DFT results

formula  space group  case  method  volume per atom [Å³/atom]  lab value
Pb$_2$HfOS$_3$  Immm, orthorhombic  -  MS1  22.2  -
SiGe  P-6m2  -  LDA  20.6  -
HgCd4Se4Te  Imm2  -  GGA-PBEsol  29.4  -
ZrRuCo$_2$C  P4/mmm, tetragonal  -  HSE  11.7  -
wurtzite CdS  -  -  r2SCAN+D3(BJ)  25.0  volume = 25.12 Å³/atom (diffraction)
PdNO$_2$F$_6$  Cmmm, orthorhombic  at 1.5 GPa  rVV10  12.1  -
GaAl5As5Sb  P3m1  -  mBEEF  23.8  -
WOF$_4$  I4, tetragonal  -  vdW-DF-cx  13.2  WOF4 (C2/m): volume = 14.86 Å³/atom (diffraction)
Zr$_2$Zn$_3$In  Pmm2, orthorhombic  -  SG4  17.9  -
FePd$_2$Pt  P4/mmm, tetragonal  -  HSE  14.5  -
Co$_2$ZnGe$_2$  P-3m1, trigonal  -  vdW-DF-C09  13.4  -
LaRhSi$_3$  I4mm, tetragonal  -  PET-OMAD-S (machine-learned potential)  17.5  -